Computed values

crystal; symmetry; case; theory; theoretical bandgap [eV]; lab value
1T-tantalum disulfide; P-3m1; sheet, N = 2 layers; r2SCAN+rVV10; 0.0; -
(10-10)-oriented wurtzite indium arsenide surface; -; film 3.7 angstroms in thickness; DFT (PBEsol); 1.4; InAs (wurtzite, P63mc): band gap 0.44 eV (nanostructure, 300 K, polarized photocurrent spectroscopy)
Hf2ZrTiO8; Pmmm; -; LAK; 2.6; -
CdZn2S3; I-4m2; (100) surface, 3.9 Å film; DFT (PBE); 2.4; -
chalcopyrite ZnSnAs2; I-42d; (110) surface, 4.1 Å film; DFT (r2SCAN); 1.1; bulk ZnSnAs2 (I-42d): band gap 0.59 eV (single crystal)
Li2Pt; P6/mmm; -; DFT (PBEsol); 0.0; -
indium(I) bromide; -; sheet; HSE06@PBE; 3.0; -
(11-20)-oriented MgAl surface; R-3m; film 9.2 angstroms in thickness; DFT (r2SCAN); 0.0; bulk MgAl (phase not stated): band gap 0 eV (metallic, no gap)
sodium hexafluoroarsenate; -; (001) film, film thickness ~8 Å, plane indexed on the ordered lattice; LAK; 6.3; -
InGa2Sb2As; P3m1; (11-20) surface, 4.3 Å film; DFT (PBEsol); 1.1; -
Bi2Te3; R-3m; sheet, 2 layers; HSE06@PBE; 0.8; Bi2Te3 (rhombohedral tetradymite, R-3m): band gap 0.14 eV (film, 10 layers, 300 K, ARPES)
1T-platinum diselenide; P-3m1; sheet, N = 3 layers; r2SCAN+D3(BJ); 0.4; PtSe2 (1T, P-3m1): band gap 1.95 eV (monolayer, film, scanning tunnelling spectroscopy)
HfZrS4; P2/m; sheet, N = 3 layers; r2SCAN+D3(BJ)-ATM; 1.5; -
cristobalite-type AlPO4; I-4; -; PBE+D3(BJ); 5.6; AlPO4 (phase not stated): optical gap 8.1 eV
Sn3ZnO4; Pmm2; sheet, 2 layers; PBE0@PBE; 2.5; -
NbSnS3Se; Cm; sheet, 1 layer; r2SCAN+D3(BJ); 0.0; -
CoNiSi; Pmn21; -; DFT (r2SCAN); 0.0; -
β-silicon nitride; P6_3/m; -; hybrid DFT (HSE06); 5.8; Si3N4 (amorphous): band gap 5.0 eV (approximate value)
hcp copper; P6_3/mmc; -; MS2; 0.0; Cu (Fm-3m): band gap 0 eV (a metal, no gap)
(10-10)-oriented w-indium nitride surface; -; film 12.3 angstroms in thickness; vdW-DF-C09; 0.3; bulk InN (P63mc): band gap 0.7 eV (300 K, direct)
magnesium germanium nitride; P3m1; -; hybrid DFT (HSE06); 1.4; MgGeN2 (Pna21): band gap 4.28 eV (film, optical transmittance)
(11-20)-oriented Ni2AuAlSb2 surface; R3m; film 4.2 angstroms in thickness; DFT (PBEsol); 0.0; -
(11-20)-oriented Ni2AsBi surface; P-6m2; film 7.6 angstroms in thickness; DFT (PBE); 0.0; -
zirconium tetrachloride; P2/c; -; GLLB-SC; 6.0; -
W3S4Se2; Cm; sheet, N = 2 layers; hybrid DFT (HSE06); 1.7; -
Sn3Si; P-4m2; -; HSE03; 0.0; -
SnGeSe2; Pmc2_1; sheet, N = 3 layers; HSE06@PBE; 1.0; -
CdHgSe2; P-4m2; -; DFT (PBE); 0.0; -
1T-HfSe2; P-3m1; sheet, 4 layers; PBE+D3(BJ); 0.4; bulk HfSe2 (P-3m1): band gap 1.1 eV
HfSeS; -; sheet; HSE03; 1.2; -
MgZnS2; P-4m2; -; hybrid DFT (HSE06); 3.7; -
(11-20)-oriented HgZnS2 surface; R3m; film 8.1 angstroms in thickness; HSE06@PBE; 2.3; -